| Compound | Symmetry | System | Method | Result | measured |
|---|---|---|---|---|---|
| gadolinium palladium germanide (GdPdGe₂) | Cmcm, orthorhombic | - | r²SCAN | shear modulus μ 27.3 GPa; Young's modulus of elasticity 75 GPa | - |
| Cs₂TeAt₆ | Fm3̄m, cubic | - | r2SCAN+rVV10 | V/N 47 Å³/atom | - |
| Li₂CoGeO₄ | Pmn2₁, orthorhombic | - | r2SCAN+U | density ρ 4.04 g/cm3; formation energy with respect to competing phases -28 meV/atom | - |
| vanadium nickel rhodium boride (V₃Ni₁₂Rh₈B₆) | Fm3̄m, cubic | - | the learned potential PET-OMATPES (at r2SCAN's structures) | E_f (MLIP) -0.372 eV/atom; energy above the mixture or the other candidate (machine-learning potential) -29 meV/atom; ML-potential pressure P at the DFT lattice parameters 0.6 GPa | - |
| rubidium barium tantalum oxide (RbBaTaO₄) | P2₁/m, monoclinic | - | HSE06 | computed electronic band gap 5.1 eV | - |
| NaLaCrOsO6 | P21 | - | r2SCAN+U | computed electronic band gap 0.9 eV | - |
| rhenium dinitride | P2₁/c, monoclinic | - | r²SCAN | first-step O₂ uptake by mass 14.9 % | - |
| sodium yttrium telluride (NaYTe₂) | R3̄m, rhombohedral | - | HSE06 | computed electronic band gap 1.9 eV | - |
| OsC₃O₃I₂ | C2/m, monoclinic | - | r2SCAN+D3 | V/N 22 Å³/atom | - |
| TmCo3B2 | P6/mmm | - | PBE | enthalpy of formation -0.5 eV/atom | - |
| Ti₂CO | R3̄m, rhombohedral | - | PBE | V/N 10 Å³/atom | - |
| cesium iron oxide (Cs₂FeO₃) | Cmcm, orthorhombic | transition: Néel | r2SCAN linear response | Curie-Weiss temperature from linear response -500 K | - |
| intermetallic Ca₃NbBi₅ | P6₃/mcm, hexagonal | - | r²SCAN | magnetic moment per atom 0.0 μ_B/atom | - |
| lutetium manganese phosphide (LuMn₂P₂) | I4/mmm, tetragonal | - | r²SCAN | highest magnetic moment on any atom 2.34 μ_B; magnetization 0.77 T; magnitude of the spin polarization at the Fermi level 17 %; ferromagnetic stabilization energy relative to the lowest competing magnetic order 46 meV per magnetic atom | - |
| intermetallic Zr₅CuSn₃ | P6₃/mcm, hexagonal | - | PBEsol | V/N 21 Å³/atom | - |
| barium iron oxide (Ba₂FeO₃) | Immm, orthorhombic | - | r2SCAN+U | enthalpy of formation -2.5 eV/atom | - |
| common salt | C2/m, monoclinic | - | r²SCAN | V/N 31 Å³/atom | NaCl (Fm-3m): volume = 21.99 Å³/atom (293 K, diffraction) |
| Sc2Ni3GeSi4 | Ibam | - | r²SCAN | V/N 14 Å³/atom | - |
| potassium tetrafluoromanganate(III) | C2/m, monoclinic | - | r2SCAN+U+rVV10 | enthalpy of formation -2.9 eV/atom | - |
| NiSiP₂ | P4̄m2, tetragonal | - | r²SCAN | shear modulus μ 47 GPa; Young's modulus of elasticity 124 GPa | - |
| hafnium niobium nitride (Hf₄Nb₂N₅) | R3̄m, rhombohedral | - | r²SCAN | K_0 264 GPa | - |
| Mg4Ir7As6 | Im-3m | - | PBE | density ρ 11.48 g/cm3; formation energy with respect to competing phases 2 meV/atom; cohesive energy 4.85 eV/atom; DOS at E_F 0.39 per eV per atom | - |
| Li5Mn2O2F8 | P1 | - | r2SCAN+U | V/N 10 Å³/atom | - |
| thallium copper oxide (Tl₂Cu₂O₃) | C2/m, monoclinic | - | r²SCAN | enthalpy of formation -0.7 eV/atom | - |